Ba2YMoO6 (Fm-3m) by r2SCAN => largest site-resolved magnetic moment 0.52 μ_B, magnetisation μ_0M 0.08 T, min(E_non-FM) − E_FM 25 meV per magnetic atom
CuMn(CO₃)₂ (P2/c) by r2SCAN+U => ΔH_f -1.6 eV/atom
YMnO₃ (P6₃cm) by r2SCAN+U => modulus of elasticity in shear 77 GPa, modulus of elasticity in tension 200 GPa
Li₂Y₂Ge₂Mo₉O₂₄ (R3m) by r2SCAN => bulk elastic modulus 69 GPa
Mo₇Si₃ (I4̄m2) by r2SCAN => mass per unit volume 8.71 g/cc, ΔE vs. competing phases 89 meV/atom, atomization energy per atom 5.61 eV/atom, density of states at the Fermi level 0.46 per eV per atom
Ba4CuO4 (R-3m) by r2SCAN (remark: the magnetic order is undecided) => magnetic moment per atom 0.1 Bohr magnetons per atom
GeS₂ (Cmce), spin-restricted by r2SCAN+rVV10 => V/N 24 Å^3/atom [observed: GeS2 (I-42d): volume 22.88 Å³/atom (diffraction)]
YCoB₂O₆ (P1̄) by r2SCAN+U => ΔH_f -2.6 eV/atom
LiSm₂YTe₅ (Fddd) by r2SCAN => mass per unit volume 5.68 g/cc, ΔE vs. competing phases 11 meV/atom
Zr₂Mn₃Ga (P6₃/mmc) by r2SCAN => calculated bandgap energy 0.0 eV
CoInTeO₅ (P2₁/c) by r2SCAN+U+rVV10 => largest site-resolved magnetic moment 2.59 μ_B, min(E_non-FM) − E_FM -6 meV per magnetic atom
ScMg₂Si₂ (P2₁/c) by r2SCAN => V/N 20 Å^3/atom